At the r²SCAN level, Li4B2O5 (C2/c) shows a volume of 8.8 Å³/atom.
According to r2SCAN+rVV10, NaHgAs (Fddd) has a volume of 27.6 Å³/atom.
According to r2SCAN+U, FeAsO4 (P-1) has a volume of 13.7 Å³/atom. In the lab, FeAsO4 (P21/c) shows a volume of 12.36 Å³/atom (diffraction).
At the r²SCAN level, FeNiAl2 (P4/mmm) shows a volume of 11.8 Å³/atom.